Computed values

We ran DFT-r2SCAN on ordered Sn₀.₁₂₅Ge₀.₁₂₅Si₀.₇₅ in Pmm2 (under an applied pressure of 4 GPa) and found that its volume per atom is 21.1 Å3/atom.
When LaIr3Zn2 in P6/mmm is calculated with WC, the volume per atom is 17.2 Å3/atom.
When PbSe₂ in Pa3̄ is calculated with MACE-MPA-0 (machine-learned potential), the volume per atom is 32.0 Å3/atom.
We ran DFT-r2SCAN on MgCdZn2S4 in P-42m and found that its volume per atom is 21.7 Å3/atom.
When ordered In₀.₇₅Al₀.₂₅P₀.₅As₀.₅ in Amm2 is calculated with DFT-PBEsol, the volume per atom is 25.3 Å3/atom.
When ordered Mg₂Si₀.₅Ge₀.₅O₄ in F4̄3m is calculated with MACE-MPA-0 (machine-learned potential), the volume per atom is 10.1 Å3/atom.
When InAl₂PAs₂ in I4̄m2 (-1% [110] uniaxial strain) is calculated with PET-MAD-S 1.6 (machine-learned potential), the volume per atom is 23.7 Å3/atom.
When ordered Cs₀.₅K₀.₅AgO₂ in C2 ((001) in-plane biaxial strain of -3%) is calculated with SCAN+rVV10, the volume per atom is 21.0 Å3/atom.
When ordered MgSnSe₁.₅Te₀.₅ in Cm is calculated with MACE-MPA-0 (machine-learned potential), the volume per atom is 26.3 Å3/atom.
When CsScTe2 in P63/mmc is calculated with DFT (LDA), the volume per atom is 33.0 Å3/atom.
We ran DFT-PBEsol on AcCuF₆ in C2/m and found that its volume per atom is 12.5 Å3/atom.
We ran vdW-DF-cx on LiTiZnGa in Pmmm and found that its volume per atom is 14.9 Å3/atom.
We ran r2SCAN+SOC on MgPb3Se3Te in R3m and found that its volume per atom is 32.3 Å3/atom.
When Cd₅Hg₂S₆Se in Imm2 is calculated with DFT-HSE06, the volume per atom is 26.1 Å3/atom.
When half-Heusler ZrCoBi (-2% [110] uniaxial strain) is calculated with PET-MAD-S 1.6 (machine-learned potential), the volume per atom is 19.5 Å3/atom.
When SrHgC2O6 in R-3 is calculated with DFT-r2SCAN, the volume per atom is 13.4 Å3/atom.
We ran DFT-HSE06 on In4AlPAs4 in R3m (-1% uniaxial strain along [11-20]) and found that its volume per atom is 26.6 Å3/atom.
We ran DFT-r2SCAN on NbNiCuAl in P-6m2 and found that its volume per atom is 13.8 Å3/atom.
We ran DFT-r2SCAN on hexagonal perovskite CsMgCl₃ and found that its volume per atom is 28.4 Å3/atom.
We ran DFT-PBEsol on ordered AlP₀.₅As₀.₂₅Sb₀.₂₅ in Amm2 ((001) in-plane biaxial strain of +0.75%) and found that its volume per atom is 23.3 Å3/atom.
When ordered Zn₀.₂₅Hg₀.₇₅S in R3m is calculated with DFT (LDA), the volume per atom is 23.2 Å3/atom.
We ran SevenNet-l3i5 (machine-learned potential) on NiCoGe2Si2 in R3m and found that its volume per atom is 14.0 Å3/atom.
We ran PET-OMat-S (machine-learned potential) on WRh₂ in Immm and found that its volume per atom is 14.7 Å3/atom.
We ran DFT-PBEsol on Y₃Ir₂Pd in P4/mmm and found that its volume per atom is 19.8 Å3/atom.
We ran DFT-r2SCAN on AlW₂C₂ in Immm and found that its volume per atom is 11.5 Å3/atom.
When TaVPd₂Si₄ in P4/mmm is calculated with LAK, the volume per atom is 14.2 Å3/atom.
When CsMg₂Hg₂As₃ in Pmmm is calculated with DFT-PBEsol, the volume per atom is 26.5 Å3/atom.
When ordered NbRhSb₀.₂₅As₀.₇₅ in P4̄3m is calculated with SOGGA, the volume per atom is 17.6 Å3/atom.
We ran DFT (LDA) on NiV in Pm3̄m (remark: doubtful) and found that its volume per atom is 11.5 Å3/atom.
When LaAu2Si2 in I4/mmm is calculated with vdW-DF2, the volume per atom is 22.0 Å3/atom. In the lab, LaAu2Si2 (I4/mmm) shows a volume of 19.15 Å³/atom (diffraction).
When ZnSc₂Zr in P4/mmm is calculated with DFT-r2SCAN, the volume per atom is 21.2 Å3/atom.
When Ca₂Au in Cmce (-0.5% [100] uniaxial strain) is calculated with rMS-RPBEl, the volume per atom is 36.1 Å3/atom.